First-principles data

Q: What does DFT-LDA give for Al₄ZrGeO₁₀ [Amm2] (remark: doubtful)?
A: The directional harmonic mean hole mass ⟨1/mh*⟩⁻¹ is 1.354 m0.

Task: estimate the SCAN result for monoclinic Ba₂BiTaO₆ (remark: doubtful).
Answer: directional harmonic mean hole mass ⟨1/mh*⟩⁻¹ 0.393 m0

Q: What does r2SCAN meta-GGA give for Mg₂Pb₂SSe₃ [P3m1]?
A: The directional harmonic mean hole mass ⟨1/mh*⟩⁻¹ is 1.066 m0.

Task: estimate the GGA-PBEsol result for La₂AlLuO₆ [Pm] (ε_[001] = +2%, uniaxial) (remark: doubtful).
Answer: directional harmonic mean hole mass ⟨1/mh*⟩⁻¹ 2.213 m0

Task: estimate the r2SCAN meta-GGA result for CaBi₂TiO₆ [R3] (remark: doubtful).
Answer: directional harmonic mean hole mass ⟨1/mh*⟩⁻¹ 2.589 m0

Task: estimate the PBEsol+U result for Ruddlesden-Popper Sr2TiO4 [I4/mmm].
Answer: directional harmonic mean hole mass ⟨1/mh*⟩⁻¹ 1.444 m0

Q: What does GGA-PBEsol give for stannite-type CuMn₂InSe₄ [I4̄2m] (ε_[110] = -0.5%, uniaxial)?
A: The directional harmonic mean hole mass ⟨1/mh*⟩⁻¹ is 2.632 m0, the highest spin moment of any atom is 3.997 μB, the strain-induced change in total energy is 0.087 meV/atom and the longitudinal stress in uniaxial tension (+) or compression (−) is -0.238 GPa.

Q: What does HSE06 hybrid DFT give for Mg3La2LuN3O3 [C2/m] (remark: doubtful)?
A: The directional harmonic mean hole mass ⟨1/mh*⟩⁻¹ is 0.671 m0.

Q: What does optB88-vdW give for KAlSiO₄ [I4̄] (-0.5% equibiaxial strain in (001))?
A: The directional harmonic mean hole mass ⟨1/mh*⟩⁻¹ is 2.318 m0.

Task: estimate the LMBJ result for SrTaH₇ [P2₁/m] (at 6 gigapascals) (remark: doubtful).
Answer: directional harmonic mean hole mass ⟨1/mh*⟩⁻¹ 2.604 m0

Q: What does DFT-LDA give for Pb₂BiNbO₆ [R3]?
A: The directional harmonic mean hole mass ⟨1/mh*⟩⁻¹ is 0.667 m0.

Task: estimate the BEEF-vdW result for ZrTiS6 [P-1].
Answer: directional harmonic mean hole mass ⟨1/mh*⟩⁻¹ 0.758 m0

Task: estimate the GGA-PBEsol result for Tl₂SeCl₄Br₂ [I4/mmm] (+1.5% equibiaxial strain in (001)).
Answer: directional harmonic mean hole mass ⟨1/mh*⟩⁻¹ 1.477 m0, strain-induced change in total energy 0.892 meV/atom and average in-plane stress (σxx + σyy)/2 (tensile > 0) 0.392 GPa

Task: estimate the r2SCAN meta-GGA result for NaAgO2 [Cmcm].
Answer: directional harmonic mean hole mass ⟨1/mh*⟩⁻¹ 2.031 m0

When unstrained FeSi2 (Cmce) is measured, the hole mass is 0.9 m_e (multi-band fit to Udono's measured conductivity).
Q: What does mTASK give for orthorhombic FeSi₂ ((010) biaxial strain, ε∥ = -3%, ε⊥ = 0)?
A: The directional harmonic mean hole mass ⟨1/mh*⟩⁻¹ is 0.297 m0.

Experiment gives unstrained ZnS (phase not stated) a hole mass of 0.59 m_e.
Task: estimate the r2SCAN meta-GGA result for ZnS [P3m1] (+1% biaxial strain in the (10-10) plane).
Answer: directional harmonic mean hole mass ⟨1/mh*⟩⁻¹ 0.474 m0, strain-induced change in total energy 1.492 meV/atom and average in-plane stress (σxx + σyy)/2 (tensile > 0) 1.381 GPa

Task: estimate the GGA-PBEsol result for Cs₂BaO₂ [P1̄].
Answer: directional harmonic mean hole mass ⟨1/mh*⟩⁻¹ 2.612 m0

Task: estimate the r2SCAN meta-GGA result for ScGaO₃ [C2/c].
Answer: directional harmonic mean hole mass ⟨1/mh*⟩⁻¹ 2.301 m0

Task: estimate the r2SCAN meta-GGA result for LaYAl₂O₆ [P4/mmm] (remark: doubtful).
Answer: directional harmonic mean hole mass ⟨1/mh*⟩⁻¹ 0.865 m0

Q: What does DFT-LDA give for okayamalite (Ca₂B₂SiO₇) ([100] axis strained by +2%, remaining dimensions unchanged) (remark: doubtful)?
A: The directional harmonic mean hole mass ⟨1/mh*⟩⁻¹ is 5.896 m0.

Task: estimate the r2SCAN+rVV10 result for C₃H₅ClN₂S [P2₁/c].
Answer: directional harmonic mean hole mass ⟨1/mh*⟩⁻¹ 3.645 m0

Q: What does GGA-PBEsol give for Mg₂SbP₃ [Cmc2₁]?
A: The directional harmonic mean hole mass ⟨1/mh*⟩⁻¹ is 0.306 m0, the G_VRH is 20.02 GPa, the Hill-averaged Young's modulus is 53.65 GPa, the Poisson's ratio from the Hill-averaged bulk and shear moduli is 0.340 and the longitudinal sound velocity vl (polycrystalline) is 5.300 km/s.

Q: What does DFT-LDA give for YSCl [Pmmn] (remark: doubtful)?
A: The directional harmonic mean hole mass ⟨1/mh*⟩⁻¹ is 0.481 m0.

Q: What does GGA-PBEsol give for Ba2CeSnO6 [Fm-3m] (remark: doubtful)?
A: The directional harmonic mean hole mass ⟨1/mh*⟩⁻¹ is 1.828 m0.

Q: What does GGA-PBEsol give for CaTeO3 [P21/c]?
A: The directional harmonic mean hole mass ⟨1/mh*⟩⁻¹ is 3.466 m0.

Q: What does rVV10 give for C5FeO5 [C2/c] (at 3 GPa) (remark: doubtful)?
A: The directional harmonic mean hole mass ⟨1/mh*⟩⁻¹ is 5.161 m0.

In experiments on unstrained CuAlO2 (delafossite 3R, R-3m), the hole mass is 0.9 m_e (single crystal, in the basal plane, 300 K, ARPES).
Task: estimate the GGA-PBEsol result for delafossite CuAlO₂ [R3̄m] (ε_[0001] = +2%, uniaxial) (remark: doubtful: two programs disagree under PBEsol).
Answer: directional harmonic mean hole mass ⟨1/mh*⟩⁻¹ 1.768 m0

Q: What does PBEsol+D3(BJ) give for C₅H₄N₂S₂ [P2₁/m] (remark: doubtful)?
A: The directional harmonic mean hole mass ⟨1/mh*⟩⁻¹ is 3.440 m0.

Q: What does r2SCAN+D4 give for C₅H₄O₃ [P2₁/c] (at 6 gigapascals)?
A: The directional harmonic mean hole mass ⟨1/mh*⟩⁻¹ is 3.200 m0.

Task: estimate the optB88-vdW result for Pb₄GeS₂Se₃ [R3̄m] (remark: doubtful).
Answer: directional harmonic mean hole mass ⟨1/mh*⟩⁻¹ 0.141 m0

Q: What does r2SCAN meta-GGA give for Cu₃AgCd₂Si₂S₄Te₄ [C2]?
A: The directional harmonic mean hole mass ⟨1/mh*⟩⁻¹ is 0.525 m0.

Q: What does optB88-vdW give for C4H9PO4Se [Pc]?
A: The directional harmonic mean hole mass ⟨1/mh*⟩⁻¹ is 1.610 m0.